Computed values

Crystal & Symmetry & System & lab value & Theory & Calculated E$_{g}$ [eV] \\
\hline
monoclinic Sr$_{2}$CaBiO$_{6}$ & C2/m, #12 & - & - & HSE06 & 0.17 \\
rhombohedral Na$_{3}$Ce$_{3}$TiS$_{8}$ & R$\bar{3}$m, #166 & - & - & HSE06 & 2.14 \\
laurite (RuS$_{2}$) & - & on the r2SCAN structure & band gap 1.3 eV (pyrite, indirect, approximate, optical absorption) & G0W0@r²SCAN, plus r²SCAN's shift by spin-orbit coupling & 1.20 \\
orthorhombic Ag$_{2}$CdGeTe$_{2}$Se$_{2}$ & Fmm2, #42 & - & - & GW (G0W0@HSE06) & 0.80 \\
monoclinic PbCu$_{2}$O$_{2}$ & C2/c, #15 & on the r2SCAN structure & band gap 1.7 eV (powder, optical measurement) & G0W0@r²SCAN & 1.54 \\
CsLaFeS3 & P21/m & - & - & HSE06 & 2.37 \\
trigonal Ba$_{3}$Mg$_{2}$Cu$_{2}$P$_{4}$ & P$\bar{3}$m1, #164 & - & - & GW (G0W0@HSE06) & 1.01 \\
BaCuScTe2S & Cmcm & - & - & GW (G0W0@r²SCAN) & 1.31 \\
trigonal Ba$_{3}$BiHf$_{2}$O$_{9}$ & P$\bar{3}$m1, #164 & - & - & r2SCAN & 0.52 \\
Cr2TaO6 & P-31m & - & - & HSE06 & 0.48 \\
Rb2Cu2TiS4 & P42/mcm & on the r2SCAN structure & band gap 2.19 eV (optical absorption) & G0W0@r²SCAN & 2.98 \\
CuAlSeS & I212121 & - & - & GW (G0W0@r²SCAN) & 2.82 \\
K2Ce(PO4)2 & I41/amd & on the r2SCAN structure & K2Ce(PO4)2 (P21/c): band gap 2.46 eV (optical absorption) & G0W0@r²SCAN & 3.74 \\
monoclinic Na$_{2}$Ti$_{3}$O$_{7}$ & P2$_{1}$/m, #11 & on the r2SCAN structure & optical gap 3.7 eV (pristine, undoped, UV-vis diffuse reflectance) & G0W0@PBE & 5.05 \\
tetragonal Ca$_{2}$VWO$_{6}$ & I4/m, #87 & - & - & HSE06 & 1.14 \\
Pb3BiV3O12 & Cc & on the r2SCAN structure & - & G0W0@PBE & 4.16 \\